Ca1 Cu1 F1 Te1 [P4/nmm]
functional: DFT (PBEsol)
average volume per atom: 18.2 Å^3/atom

wurtzite GaP [P63mc], -1.5% biaxial strain in the (11-20) plane
functional: DFT-LDA
average volume per atom: 19.7 Å^3/atom
experiment: unstrained GaP (F-43m): volume = 20.24 Å³/atom (diffraction)

PbS [P21/m], at 1.5 GPa
functional: PET-OMAD-S (machine-learned potential)
average volume per atom: 27.2 Å^3/atom
experiment: PbS (Fm-3m) at ambient pressure: volume = 26.15 Å³/atom (diffraction)

Ru2 Si4 Ti1 V1 [P4/mmm]
functional: PET-OMat-S (machine-learned potential)
average volume per atom: 13.3 Å^3/atom

C2 Ge5 Sn1 [Cmm2]
functional: PET-OMat-S (machine-learned potential)
average volume per atom: 18.6 Å^3/atom

Ag1 Ga4 Rh6 Zn1 [I4/mmm]
functional: DFT (PBEsol)
average volume per atom: 13.7 Å^3/atom

Ga2 Sc3 Zn1 [P4/mmm]
functional: PET-OMat-S (machine-learned potential)
average volume per atom: 18.9 Å^3/atom

HfIr2In [P4/mmm]
functional: PET-OMat-S (machine-learned potential)
average volume per atom: 17.2 Å^3/atom

Na2 S2 Se2 Si1 Zn1 [Fmm2], under biaxial strain of -1.2% in the (010) plane
functional: DFT-LDA
average volume per atom: 22.7 Å^3/atom

Hf1 O4 Sn1 [Cmmm], at p = 9 GPa
functional: DFT (PBEsol)
average volume per atom: 11.8 Å^3/atom

Al1 Bi5 Ga5 P1 [P3m1]
functional: DFT (PBEsol)
average volume per atom: 29.7 Å^3/atom

Te2 W1 [R3m], under biaxial strain of +1.5% in the (0001) plane
functional: rev-vdW-DF2
average volume per atom: 26.3 Å^3/atom

La4 Zr1 [R-3m], at p = 2 GPa
functional: PET-MAD-S 1.6 (machine-learned potential)
average volume per atom: 30.7 Å^3/atom

Mo3 Ta2 Ti1 [P4/mmm]
functional: r2SCAN meta-GGA
average volume per atom: 16.4 Å^3/atom

Ni1 S4 W1 [P2/c]
functional: HSEsol
average volume per atom: 15.6 Å^3/atom

Hf1 Si1 Ta1 [Ima2]
functional: SOGGA
average volume per atom: 16.8 Å^3/atom